DFT results

Na3AlO3 (space group C2/m) was studied in r2SCAN meta-GGA, where its enthalpy of formation equals -2.21 eV per atom.
Within r2SCAN meta-GGA, ZnIn2GeN4 (space group I-4) is found to have an atomic volume of 13.3 Å³/atom.
SmCo2Si2(105) surface (space group I4/mmm) (spin polarization neglected) was studied in r2SCAN meta-GGA, where its WF equals 3.50 eV.
TlBa6Lu2Ta3O18(001) surface (space group C2/m) was studied in r2SCAN meta-GGA, where its γ_surf equals 1.10 J/m^2.
Th3Te (space group C2/m) (spin polarization neglected) was studied in r2SCAN meta-GGA, where its enthalpy of formation equals -0.49 eV per atom.
Within r2SCAN meta-GGA, HfHg (space group P-3m1) is found to have an enthalpy of formation of -0.05 eV per atom.
Within r2SCAN+rVV10, DyAl3C3 (space group Pnma) is found to have an atomic volume of 12.4 Å³/atom.
Within HSE06 hybrid DFT, SrGe4O9 (space group P321) is found to have a HSE06 minimum same-k energy spacing from the lowest conduction band to the next near the conduction band minimum (up to 5 eV) of 1.74 eV.
In experiments on BaFeO2.5 (monoclinic vacancy-ordered perovskite, P21/c), the ordered moment is 4.2 μB (for Fe, 300 K, neutron powder diffraction). Within HSE06 hybrid DFT, Ba2Fe2O5 (space group P4/mmm) is found to have a maximum atomic magnetic moment μ_max of 3.77 μ_B, a magnetisation μ_0M of 0.00 T and a min(E_non-FM) − E_FM of -270 meV per magnetic atom.
Within r2SCAN meta-GGA, Tl2ReO6 (space group P42/mnm) is found to have a theoretical band-gap energy of 0.00 eV.
Sr3PoO6 (space group P21/c) was studied in HSE06 hybrid DFT, where its theoretical band-gap energy equals 3.49 eV.
Within HSE06 hybrid DFT, La7YAl8O24 (space group Pm-3m) is found to have a theoretical band-gap energy of 4.81 eV.
Hf3In2C2 (space group R-3m) was studied in r2SCAN meta-GGA, where its atomic volume equals 17.2 Å³/atom.
La2AlN3 (space group C2/c) was studied in r2SCAN meta-GGA, where its magnetic moment equals 0.00 Bohr magnetons per atom.
Within HSE06 hybrid DFT, Ca4Zn2As2Te3 (space group P-3m1) is found to have a magnetic moment of 0.00 Bohr magnetons per atom.
Within HSE06 hybrid DFT, Bi3Ni2CoO8 (space group Pmc21) is found to have an atomic volume of 13.3 Å³/atom.
Within r2SCAN meta-GGA, Pd3Sn2Ge (space group Pnma) is found to have an atomic volume of 18.4 Å³/atom.
Within r2SCAN meta-GGA, NaTa7Sn2C6 (space group R3m) is found to have a calculated density of 12.01 g/cc, a ΔE vs. competing phases of 59 meV/atom, a cohesive energy (E_coh) of 7.37 eV per atom and a DOS at the Fermi level of 0.37 per eV per atom.
InNbW3Se8 (space group P63/mmc) was studied in r2SCAN meta-GGA, where its bulk modulus equals 36 GPa.
RaSr2(O2)3 (space group P-1) was studied in HSE06 hybrid DFT, where its theoretical smallest direct band-gap energy E_g,dir equals 4.57 eV and its theoretical E_g^SOC equals 4.56 eV.
Within r2SCAN+rVV10, BaHgSe2 (space group Pca21) is found to have an enthalpy of formation of -1.33 eV per atom.
SmPd2Pb(001) surface (space group Pmma) was studied in BEEF-vdW, on RPBE's structures, where its adsorption energy ΔE_ads of CH3 calculated with the BEEF-vdW functional equals 0.62 eV.
HgZn2BeTe4 (space group I-42m) was studied in r2SCAN+rVV10, where its theoretical band-gap energy equals 1.53 eV.
ZrSn2(011) surface (space group Fddd) was studied in r2SCAN meta-GGA, where its WF equals 3.85 eV.